Simulation summary

Tl2CdF4 [I4/mmm]
functional: HSEsol
formation energy from the elements: -2.0 eV atom⁻¹

Sr4CoO5 [R-3m]
functional: r2SCAN+U
formation energy from the elements: -2.6 eV atom⁻¹

double perovskite Ba2InTaO6
functional: DFT-r2SCAN
formation energy from the elements: -3.0 eV atom⁻¹

NaOH [P63/mcm]
functional: DFT-r2SCAN
formation energy from the elements: -1.4 eV atom⁻¹
expt.: NaOH (rhombic, Cmcm): formation enthalpy -425 kJ/mol, or -1.47 eV/atom (298 K)

LiFeO2 [P6222]
functional: r2SCAN+U
formation energy from the elements: -1.8 eV atom⁻¹
expt.: LiFeO2 (alloy, Fm-3m): formation enthalpy -750.7 kJ/mol (solution calorimetry)

CsCuWSe4 [I-4]
functional: r2SCAN+rVV10
formation energy from the elements: -0.7 eV atom⁻¹

K2Li14Zr3O14 [Immm]
functional: DFT-r2SCAN
formation energy from the elements: -2.5 eV atom⁻¹

ZrTiSn [P63/mmc]
functional: DFT-r2SCAN
formation energy from the elements: -0.5 eV atom⁻¹

Cs3KAg4 [Pm-3m]
functional: DFT-PBE
formation energy from the elements: 0.1 eV atom⁻¹

Na4Si2As2O3 [P321]
functional: DFT-r2SCAN
formation energy from the elements: -1.6 eV atom⁻¹

CaFe2Se4 [C2/c]
functional: DFT-r2SCAN
formation energy from the elements: -0.8 eV atom⁻¹

Cr6IrSi [Pm-3]
functional: DFT-PBE
formation energy from the elements: -0.2 eV atom⁻¹

FeCrS3 [Pnma]
functional: r2SCAN+rVV10
formation energy from the elements: -0.7 eV atom⁻¹

Ba3Ho2O6 [Cmcm]
functional: DFT-HSE06
formation energy from the elements: -3.0 eV atom⁻¹

GaSi4P [P3m1]
functional: r2SCAN+rVV10
formation energy from the elements: -0.1 eV atom⁻¹

Ba3CoFe2O9 [R-3m]
functional: DFT-r2SCAN
formation energy from the elements: -2.2 eV atom⁻¹